At the HSE06 level, a neutral Cs vacancy (site 4 of 4) in Cs4Sb2O5 (Cm) (44-atom cell) shows a computed largest eigenvalue gap in the neighborhood of the Fermi level of 3.933 eV and a computed HOMO-LUMO energy gap ΔEHL of 0.000 eV. According to r2SCAN, Cl at the Ge position in pyrite-type GeN2 (1 in 8) has a computed largest eigenvalue gap in the neighborhood of the Fermi level of 0.707 eV and a computed HOMO-LUMO energy gap ΔEHL of 0.000 eV. At the r2SCAN+rVV10 level, Se at the Zn position in chalcopyrite zinc silicon arsenide (1 in 10) shows a computed largest eigenvalue gap in the neighborhood of the Fermi level of 1.125 eV and a computed HOMO-LUMO energy gap ΔEHL of 1.125 eV. Experiment gives undoped ZnSiAs2 (I-42d) a band gap of 1.7 eV. At the GAM level, a neutral Cd vacancy (site 1 of 4) in Cd7S5Se2 (I-4m2) (28-atom cell) shows a computed largest eigenvalue gap in the neighborhood of the Fermi level of 0.968 eV and a computed HOMO-LUMO energy gap ΔEHL of 0.000 eV. According to LDA, Si at the P position (site 1 of 4) in Ga5AlP4As2 (Pm) (1 in 8) has a computed largest eigenvalue gap in the neighborhood of the Fermi level of 0.842 eV and a computed HOMO-LUMO energy gap ΔEHL of 0.000 eV. At the PBEsol+D3(BJ) level, Ba2SiO2S2 (P21/m) shows a computed largest eigenvalue gap in the neighborhood of the Fermi level of 3.199 eV and a computed HOMO-LUMO energy gap ΔEHL of 3.199 eV. At the AM05 level, Si at the Al position (site 4 of 4) in ordered Ga0.125Al0.875As (Amm2) (1 in 21) shows a computed largest eigenvalue gap in the neighborhood of the Fermi level of 1.408 eV and a computed HOMO-LUMO energy gap ΔEHL of 0.000 eV. According to HSE06, ScTl2BiS4 (P2/m) has a computed largest eigenvalue gap in the neighborhood of the Fermi level of 1.191 eV and a computed HOMO-LUMO energy gap ΔEHL of 1.191 eV. At the HISS level, Mg2PN3 (Cmc21) shows a computed largest eigenvalue gap in the neighborhood of the Fermi level of 6.008 eV and a computed HOMO-LUMO energy gap ΔEHL of 6.008 eV. Experiment gives it a band gap of 5.0 eV (powder, diffuse reflectance). At the BLYP level, B8 magnesium telluride shows a computed largest eigenvalue gap in the neighborhood of the Fermi level of 0.915 eV and a computed HOMO-LUMO energy gap ΔEHL of 0.915 eV. In the lab, MgTe (phase not stated) shows a band gap of 3.5 eV (approximate value). At the PBEsol level, neutral Al on the P site (site 1 of 3) in ordered Ga0.75Al0.25P0.375As0.625 (Pm) (32-atom cell) shows a computed largest eigenvalue gap in the neighborhood of the Fermi level of 0.328 eV and a computed HOMO-LUMO energy gap ΔEHL of 0.000 eV. At the r2SCAN0 level, a neutral Cu vacancy in cesium copper tribromide (C2221) (40-atom cell) shows a computed largest eigenvalue gap in the neighborhood of the Fermi level of 0.984 eV and a highest spin moment of any atom of 0.657 Bohr magnetons. Experiment gives undoped CsCuBr3 (orthorhombic, face-sharing octahedral dimers, C2221) a band gap of 1.8 eV (powder, 300 K, diffuse reflectance UV-Vis). At the DD-r2SCANH level, Hg at the Zn position (site 3 of 3) in MgCd2Zn3Te6 (Pm) (1 in 12) shows a computed largest eigenvalue gap in the neighborhood of the Fermi level of 2.103 eV and a computed HOMO-LUMO energy gap ΔEHL of 2.103 eV. According to optB88-vdW, Pb substituting for In (site 1 of 2) in In4Al3N7 (I-4m2) (12.5% Pb) has a computed largest eigenvalue gap in the neighborhood of the Fermi level of 0.398 eV and a computed HOMO-LUMO energy gap ΔEHL of 0.000 eV. According to HSE06, neutral Al on the Ga site (site 4 of 4) in Ga4Al4N7P (Pm) (32-atom cell) has a computed largest eigenvalue gap in the neighborhood of the Fermi level of 0.813 eV and a computed HOMO-LUMO energy gap ΔEHL of 0.813 eV. At the CAM-B3LYP level, MgGeP2 (I-42d) shows a computed largest eigenvalue gap in the neighborhood of the Fermi level of 4.783 eV and a computed HOMO-LUMO energy gap ΔEHL of 4.783 eV. Experimentally, MgGeP2 (sphalerite, F-43m) has a band gap of 2.0 eV.